Compound, Space group, Case, Functional, Remark, Result, measured
BaPtIn5, P4/mmm, "Vac_Ba^{0} defect, supercell of 28 atoms", r2SCAN, -, N(E) within ~0.4 eV of EF 0.382 states/eV per atom, -
Pt2Se3Te, Pm, "Br_Te defect, 1 out of 4", r2SCAN+D3(BJ), -, N(E) within ~0.4 eV of EF 0.327 states/eV per atom, -
NaRuBi2O6, P2_1/c, "(0 0 1)-oriented surface, t_film = 16.0 Å", r2SCAN, not the ground state, maximum site-projected spin moment 1.715 μ_B, -
Ca3Au8Sn3, P-1, -, r2SCAN, -, cell parameter a 4.649 Å; unit-cell edge length b 8.714 Å; length of lattice vector c 8.773 Å, -
K2TcCl6, -, "(111) film, about 11 Å thick, with Ag for the outermost K", vdW-DF3-opt1, -, N(E) within ~0.2 eV of EF 1.188 states/eV per atom, -
In4Ga2P3Sb3, C2, "P_In^{0} defect (site 2 of 2), supercell of 24 atoms", HSE06, -, theoretical electronic gap between occupied and empty levels 0.000 eV, -
LiNbO3-type TiNiO3, -, -, WC, not the ground state, theoretical band gap 0.80 eV, -
Mg2HfZr3In2, Fmmm, -, r2SCAN+SOC, doubtful: it includes the strain energy of another functional's geometry, heat of formation -0.21 eV atom⁻¹, -
β-MgMoO4, C2/m, "Ga substituting for Mg (site 2 of 2), 25% Ga", HISS, "doubtful: differences from other cells or methods may come from unequal k-meshes, smearings or other settings", maximum site-projected spin moment 0.482 μ_B, -
WMo, R3, "neutral O interstitial, 32-atom cell, W-rich", HSE06, doubtful: it includes the strain energy of another functional's geometry, energy of formation 0.29 eV, -
MgHgSe2, Pna21, "(100) surface, 3.7 Å film", r2SCAN+D3(BJ)-ATM+SOC, doubtful: it includes the strain energy of another functional's geometry, surface energy σ 0.35 J/m2, -
Ti2RhNiSb2, R3m, "(11-20)-oriented surface, t_film = 4.2 Å", PBEsol+SOC, -, conduction band minimum below the vacuum level 4.21 eV, -
MgLa2FeSe6, R-3, -, MACE-MPA-0 (machine-learned potential), -, heat of formation -1.20 eV atom⁻¹, -
Al5P4As, Cm, "(0 1 0)-oriented surface, t_film = 3.9 Å", r2SCAN+D4, -, conduction band minimum below the vacuum level 3.64 eV, -
La2Ni4AlP3, P-4m2, -, mBEEF, -, N(E) within ~0.4 eV of EF 0.540 states/eV per atom, -
polar orthorhombic ZrO2, -, -, LDA, -, theoretical band gap 3.74 eV, ZrO2 (P21/c): band gap = 5.5 eV
LaRh2O6, P-31m, -, MACE-MPA-0 (machine-learned potential), -, cell volume per atom 13.7 Å3/atom, -
BeCu2SnTe4, I-4, "S_Te defect, 1 out of 16", PBEsol, -, theoretical electronic gap between occupied and empty levels 0.000 eV, -
SrCa4S5, C2/m, -, HSE12, -, theoretical widest gap in the density of states around EF 3.848 eV; theoretical electronic gap between occupied and empty levels 3.848 eV, -
Hf2SSe3, P2/m, "freestanding sheet, 1L", LDA, -, theoretical minimum direct band gap 0.638 eV, "bulk Hf2SSe3 (alloy, P-3m1): band gap = 1.35 eV (300 K, optical absorption edge)"
V2MnSn2Si4, C2, -, PET-OMat-S (machine-learned potential), -, K0 123 GPa, -
MnNi, Pmma, -, PBEsol, -, cell volume per atom 10.3 Å3/atom, MnNi (P4/mmm): volume = 11.89 Å³/atom (diffraction)
KCNSe, Pbcm, "(0 1 0)-oriented surface, t_film = 6.7 Å", HSE06@PBE, -, conduction band minimum below the vacuum level 1.66 eV, -
cubic SnO2, Pa-3, "Pd_Sn defect, 1 out of 8", PBEsol, -, substitutional energy 4.08 eV, -